{"compound": "zirconium ditelluride", "space_group": "Pa-3", "method": "r²SCAN+D3(BJ)", "mean atomic volume [Å³/atom]": 30.1}
{"compound": "Sr2GaSiP", "space_group": "P21/m", "method": "r2SCAN", "mean atomic volume [Å³/atom]": 28.2}
{"compound": "CdGeTeO6", "space_group": "P-31m", "method": "PBEsol", "mean atomic volume [Å³/atom]": 12.8}
{"compound": "Sc2Ir3Pb2", "space_group": "R3m", "method": "r2SCAN", "mean atomic volume [Å³/atom]": 19.2}
{"compound": "Lu2AsTe", "space_group": "P63/mmc", "method": "HSE12", "mean atomic volume [Å³/atom]": 25.2}
{"compound": "CoPt5", "space_group": "P4/mmm", "method": "LDA", "mean atomic volume [Å³/atom]": 14.1}
{"compound": "As4SO7", "space_group": "P-1", "method": "r²SCAN+D3(BJ)", "mean atomic volume [Å³/atom]": 16.2}
{"compound": "TaNb2MoS8", "space_group": "Pmm2", "method": "rev-vdW-DF2", "mean atomic volume [Å³/atom]": 19.0}
{"compound": "Nb2TaC2", "space_group": "C2/c", "method": "BEEF-vdW", "mean atomic volume [Å³/atom]": 13.1}
{"compound": "Ga2Al2NP3", "space_group": "P3m1", "method": "MACE-MPA-0 (machine-learned potential)", "mean atomic volume [Å³/atom]": 18.2}
{"compound": "S2As2O9", "space_group": "P21/c", "system": "at p = 1 GPa", "method": "MACE-MPA-0+D3(BJ) (machine-learned potential)", "mean atomic volume [Å³/atom]": 13.9, "experimental value": "S2As2O9 (P21/c) at ambient pressure: volume = 14.13 Å³/atom (diffraction)"}
{"compound": "Ba2Fe2OSe2Br2", "space_group": "I4/mmm", "method": "HSE06", "mean atomic volume [Å³/atom]": 23.9}
{"compound": "C14H4S12", "space_group": "P-1", "system": "uniaxially strained by +2% along [010]", "method": "r²SCAN+D3(BJ)", "mean atomic volume [Å³/atom]": 15.3, "experimental value": "unstrained C14H4S12 (P-1): volume = 15.67 Å³/atom (292 K, diffraction)"}
{"compound": "V11Co", "space_group": "Immm", "system": "uniaxially strained by -1.2% along [001]", "method": "PBEsol", "mean atomic volume [Å³/atom]": 12.6}
{"compound": "Hf5Tl2N3", "space_group": "R-3m", "method": "PET-MAD-S 1.6 (machine-learned potential)", "mean atomic volume [Å³/atom]": 15.9}
{"compound": "Ru2CoNiSi4", "space_group": "Cmmm", "method": "SevenNet-0 (machine-learned potential)", "mean atomic volume [Å³/atom]": 12.0}
{"compound": "rock-salt zinc selenide", "method": "PBEsol", "mean atomic volume [Å³/atom]": 18.3, "experimental value": "ZnSe (F-43m): volume = 22.76 Å³/atom (diffraction)"}
{"compound": "Nb4IrRhAl6", "space_group": "P-3m1", "method": "r2SCAN", "mean atomic volume [Å³/atom]": 15.4}
{"compound": "Cd3Be2Te5", "space_group": "R3m", "method": "r2SCAN", "mean atomic volume [Å³/atom]": 30.1}
{"compound": "ordered In0.6Ga0.4P0.4As0.6", "space_group": "Imm2", "system": "-2.4% equibiaxial strain in (010)", "method": "HSE06", "mean atomic volume [Å³/atom]": 24.2}
{"compound": "dimorphite (tetraarsenic trisulfide)", "method": "rev-vdW-DF2", "mean atomic volume [Å³/atom]": 25.7, "experimental value": "volume = 26.28 Å³/atom (diffraction)"}
{"compound": "Mg2ScBiO6", "space_group": "R3", "method": "MS0", "mean atomic volume [Å³/atom]": 11.6}
{"compound": "Nb4Mo3Ni2", "space_group": "P-3m1", "method": "r2SCAN", "mean atomic volume [Å³/atom]": 15.7}
{"compound": "Ni3Ir4", "space_group": "I4/mmm", "method": "MACE-MPA-0 (machine-learned potential)", "mean atomic volume [Å³/atom]": 13.2}